{"compound": "GeSi₂C₃", "space_group": "P3m1", "method": "DFT (PBEsol)", "single-crystal elastic constant C33 [GPa]": 508.0, "single-crystal elastic constant C44 [GPa]": 150.6}
{"compound": "α-MoTe₂", "system": "external pressure of 1 GPa", "method": "rev-vdW-DF2", "single-crystal elastic constant C33 [GPa]": 64.71, "single-crystal elastic constant C44 [GPa]": 26.53, "observed": "MoTe2 (P63/mmc) at ambient pressure: C33 54 GPa (Raman interlayer breathing mode frequencies), C44 25 GPa (Raman interlayer shear mode frequencies)"}
{"compound": "ordered AlAs₀.₅Sb₀.₅", "space_group": "R3m", "system": "external pressure of 2 GPa", "method": "DFT (PBEsol)", "single-crystal elastic constant C33 [GPa]": 129.8, "single-crystal elastic constant C44 [GPa]": 28.87}
{"compound": "ordered Mg₀.₅Zn₀.₅Cl₂", "space_group": "P4̄m2", "method": "DFT-LDA", "single-crystal elastic constant C33 [GPa]": 32.78, "single-crystal elastic constant C44 [GPa]": 5.77, "VRH Poisson's ratio": 0.403}
{"compound": "W₂MoTaS₈", "space_group": "P6̄m2", "method": "GFN1-xTB (tight binding)", "single-crystal elastic constant C33 [GPa]": 88.83, "single-crystal elastic constant C44 [GPa]": 7.77}
{"compound": "IrO₂", "space_group": "P4₂/mnm", "method": "DFT (PBEsol)", "single-crystal elastic constant C33 [GPa]": 666.9, "single-crystal elastic constant C44 [GPa]": 110.5, "VRH Poisson's ratio": 0.347}
{"compound": "wurtzite ZnSe", "space_group": "P63mc", "method": "DFT (PBEsol)", "single-crystal elastic constant C33 [GPa]": 125.2, "single-crystal elastic constant C44 [GPa]": 23.48}
{"compound": "Ca₂H₂ClBr", "space_group": "P4mm", "method": "r2SCAN+D3(BJ)", "single-crystal elastic constant C33 [GPa]": 35.37, "single-crystal elastic constant C44 [GPa]": 32.81}
{"compound": "Nb₂GaC MAX phase", "method": "DFT (PBEsol)", "single-crystal elastic constant C33 [GPa]": 297.0, "single-crystal elastic constant C44 [GPa]": 145.2}
{"compound": "TiSi₅C₆", "space_group": "P3m1", "method": "DFT (PBEsol)", "single-crystal elastic constant C33 [GPa]": 482.0, "single-crystal elastic constant C44 [GPa]": 26.62, "VRH Poisson's ratio": 0.321}
{"compound": "Ba₂TiPbO₆", "space_group": "P4/mmm", "method": "DFT (PBE)", "single-crystal elastic constant C33 [GPa]": 222.5, "single-crystal elastic constant C44 [GPa]": 75.53}
{"compound": "ZrO2", "space_group": "P42/nmc", "method": "vdW-DF-cx", "single-crystal elastic constant C33 [GPa]": 349.5, "single-crystal elastic constant C44 [GPa]": 42.83, "VRH Poisson's ratio": 0.318, "speed of sound (longitudinal, polycrystalline) [km/s]": 7.197, "polycrystalline shear wave velocity [km/s]": 3.717, "θD from the mean sound velocity [K]": 553.1, "observed": "Poisson's ratio 0.31 (298 K, partially stabilised with 3 mol% Y2O3); ZrO2 (phase not stated): longitudinal speed of sound 7020 m/s (ceramic, sample density 5.70 g/cm3), transverse speed of sound 3660 m/s (ceramic, sample density 5.70 g/cm3)"}
{"compound": "SrNbO₂Te", "space_group": "P4/mmm", "method": "DFT-LDA", "single-crystal elastic constant C33 [GPa]": 173.0, "single-crystal elastic constant C44 [GPa]": 10.19, "VRH Poisson's ratio": 0.325}
{"compound": "BaTaPO2", "space_group": "P4/mmm", "method": "DFT (PBEsol)", "single-crystal elastic constant C33 [GPa]": 270.7, "single-crystal elastic constant C44 [GPa]": 55.03, "VRH Poisson's ratio": 0.258, "speed of sound (longitudinal, polycrystalline) [km/s]": 5.786, "polycrystalline shear wave velocity [km/s]": 3.303, "θD from the mean sound velocity [K]": 425.9}
{"compound": "RbAg₃BrICl₂", "space_group": "P4/mmm", "method": "DFT (PBEsol)", "single-crystal elastic constant C33 [GPa]": 38.73, "single-crystal elastic constant C44 [GPa]": 3.51}
{"compound": "ordered Ta₀.₅Nb₀.₅N", "space_group": "P6̄", "method": "DFT (PBEsol)", "single-crystal elastic constant C33 [GPa]": 683.6, "single-crystal elastic constant C44 [GPa]": 195.9, "VRH Poisson's ratio": 0.252, "speed of sound (longitudinal, polycrystalline) [km/s]": 7.129, "polycrystalline shear wave velocity [km/s]": 4.103, "θD from the mean sound velocity [K]": 605.6}
{"compound": "4H-Si", "method": "DFT-LDA", "single-crystal elastic constant C33 [GPa]": 212.3, "single-crystal elastic constant C44 [GPa]": 54.11, "VRH Poisson's ratio": 0.227, "Vickers hardness predicted by an empirical model [GPa]": 9.786, "speed of sound (longitudinal, polycrystalline) [km/s]": 8.766, "polycrystalline shear wave velocity [km/s]": 5.212, "observed": "Si (Fd-3m): Poisson's ratio 0.22 (polycrystal, polysilicon), transverse speed of sound 5.84 km/s (approximate); Si (cubic, Fd-3m): Knoop hardness 1150 kgf/mm² (298 K), longitudinal speed of sound 9 km/s"}
{"compound": "rhombohedral GeTe", "method": "DFT-LDA", "single-crystal elastic constant C33 [GPa]": 64.15, "single-crystal elastic constant C44 [GPa]": 46.81, "VRH Poisson's ratio": 0.196, "speed of sound (longitudinal, polycrystalline) [km/s]": 3.864, "polycrystalline shear wave velocity [km/s]": 2.377, "θD from the mean sound velocity [K]": 265.9, "observed": "Poisson's ratio 0.25 (rhombohedral, ceramic, 300 K, derived from ultrasonic sound velocities), longitudinal speed of sound 3.3 km/s (polycrystal, resonant ultrasound spectroscopy), transverse speed of sound 1.959 km/s (rhombohedral, ceramic, 300 K, ultrasonic flaw detector), Debye temperature 205 K (trigonal, distorted NaCl, calorimetric, three-dimensional Debye fit, 50 K to room temperature)"}
{"compound": "1T-PtS2", "space_group": "P-3m1", "method": "optB88-vdW", "single-crystal elastic constant C33 [GPa]": 31.98, "single-crystal elastic constant C44 [GPa]": 29.97, "VRH Poisson's ratio": 0.213}
{"compound": "SrSe₂", "space_group": "I4/mcm", "system": "using the SrS₂ cell parameters", "method": "WC", "single-crystal elastic constant C33 [GPa]": 118.5, "single-crystal elastic constant C44 [GPa]": 36.96, "VRH Poisson's ratio": 0.318, "speed of sound (longitudinal, polycrystalline) [km/s]": 4.919, "polycrystalline shear wave velocity [km/s]": 2.542, "θD from the mean sound velocity [K]": 296.5}
{"compound": "InGa₃Al₂N₆", "space_group": "P4̄m2", "method": "DFT (PBE)", "single-crystal elastic constant C33 [GPa]": 240.3, "single-crystal elastic constant C44 [GPa]": 128.8}
{"compound": "BN", "space_group": "P6̄m2", "system": "P6̄m2 before relaxation", "method": "r2SCAN+rVV10", "single-crystal elastic constant C33 [GPa]": 42.39, "single-crystal elastic constant C44 [GPa]": 6.70, "VRH Poisson's ratio": 0.221, "observed": "BN (cubic, F-43m): Poisson's ratio 0.15"}
{"compound": "InGaN2", "space_group": "P-4m2", "method": "DFT-LDA", "single-crystal elastic constant C33 [GPa]": 235.0, "single-crystal elastic constant C44 [GPa]": 109.6}
{"compound": "Be", "space_group": "P63/mmc", "method": "DFT (PBEsol)", "single-crystal elastic constant C33 [GPa]": 380.3, "single-crystal elastic constant C44 [GPa]": 165.4, "VRH Poisson's ratio": 0.053, "speed of sound (longitudinal, polycrystalline) [km/s]": 13.27, "polycrystalline shear wave velocity [km/s]": 9.118, "θD from the mean sound velocity [K]": 1487, "observed": "C33 336.4 GPa (single crystal, 298 K, adiabatic), C44 162.5 GPa (hcp, single crystal, 298 K), Poisson's ratio 0.05 (isotropic), longitudinal speed of sound 12890 m/s (293 K), transverse speed of sound 8.88 km/s (isotropic), Debye temperature 980 K (calorimetric, average over temperature range)"}
{"compound": "Ag2GaAlO4", "space_group": "P-3m1", "method": "DFT (PBEsol)", "single-crystal elastic constant C33 [GPa]": 468.0, "single-crystal elastic constant C44 [GPa]": 17.80, "VRH Poisson's ratio": 0.347}
{"compound": "S", "space_group": "P3121", "method": "PBE+D4", "single-crystal elastic constant C33 [GPa]": 130.5, "single-crystal elastic constant C44 [GPa]": 16.85, "VRH Poisson's ratio": 0.261, "observed": "S (amorphous, glassy): Poisson's ratio 0.379 (273 K)"}
{"compound": "InBN₂", "space_group": "P4̄m2", "method": "DFT (PBE)", "single-crystal elastic constant C33 [GPa]": 405.6, "single-crystal elastic constant C44 [GPa]": 112.3, "VRH Poisson's ratio": 0.272, "speed of sound (longitudinal, polycrystalline) [km/s]": 7.464, "polycrystalline shear wave velocity [km/s]": 4.175, "θD from the mean sound velocity [K]": 639.1}
{"compound": "SiC", "space_group": "P6̄m2", "method": "GFN1-xTB (tight binding)", "single-crystal elastic constant C33 [GPa]": 17.20, "single-crystal elastic constant C44 [GPa]": 0.53, "VRH Poisson's ratio": 0.308, "observed": "SiC (α, P63mc): Poisson's ratio 0.19 (ceramic)"}
{"compound": "O3-type NaCoO₂", "method": "revPBE", "single-crystal elastic constant C33 [GPa]": 213.6, "single-crystal elastic constant C44 [GPa]": 69.65, "VRH Poisson's ratio": 0.243, "speed of sound (longitudinal, polycrystalline) [km/s]": 7.235, "polycrystalline shear wave velocity [km/s]": 4.213, "θD from the mean sound velocity [K]": 647.5}
{"compound": "ordered Sn₁.₅Ge₁.₅P₄", "space_group": "R3", "method": "DFT (PBE)", "single-crystal elastic constant C33 [GPa]": 105.5, "single-crystal elastic constant C44 [GPa]": 17.71}
{"compound": "CdGeTi2O6", "space_group": "R3", "method": "DFT (PBE)", "single-crystal elastic constant C33 [GPa]": 109.1, "single-crystal elastic constant C44 [GPa]": 16.72, "VRH Poisson's ratio": 0.369, "speed of sound (longitudinal, polycrystalline) [km/s]": 5.465, "polycrystalline shear wave velocity [km/s]": 2.487, "θD from the mean sound velocity [K]": 359.1}
{"compound": "YInO₃", "space_group": "R32", "method": "DFT (r2SCAN)", "single-crystal elastic constant C33 [GPa]": 202.7, "single-crystal elastic constant C44 [GPa]": 64.28, "VRH Poisson's ratio": 0.326, "speed of sound (longitudinal, polycrystalline) [km/s]": 6.354, "polycrystalline shear wave velocity [km/s]": 3.232, "θD from the mean sound velocity [K]": 450.5}